| compound | space group | system | method | remark | result | measured |
|---|---|---|---|---|---|---|
| Pb2SSe | R-3m, #166 | - | DFT (LDA) | doubtful: it includes the strain energy of another functional's geometry | enthalpy of formation -0.55 eV per atom | - |
| InGaAl2N4 | I-4, #82 | - | HSE06@PBE | - | calculated energy gap 3.29 eV | - |
| Rb2PtS2 | Immm, #71 | (001) plane strained biaxially by -3% | DFT-PBE | - | volume per atom 26.1 A^3/atom | unstrained Rb2PtS2 (Immm): volume 26.33 Å³/atom (diffraction) |
| RbAu | Pm-3m, #221 | - | DFT-HSE06 | - | calculated Eg (direct) 2.066 eV | - |
| BaAgAs | P63/mmc | -1.5% biaxial strain in the (10-10) plane | DFT-PBEsol | - | strain-induced change in total energy 4.040 meV atom⁻¹; direction-averaged in-plane stress σip (positive for tension) -1.629 GPa | - |
| Al2Zr2O7 | C2/m, #12 | P = 8 GPa | WC | - | calculated Eg (direct) 3.413 eV | - |
| SnCl4 | C2/c, #15 | - | PBE+D3(BJ) | doubtful | a 12.21 angstrom; cell length b 7.218 angstrom | - |
| Y2AlN3 | Immm, #71 | - | DFT-r2SCAN | - | Hill-averaged shear modulus GH 98.75 GPa; Hill Young's modulus EH 250.6 GPa; ν (Hill average) 0.269; polycrystalline longitudinal elastic wave velocity vl 7.628 km s⁻¹; polycrystalline shear wave velocity 4.290 km s⁻¹ | - |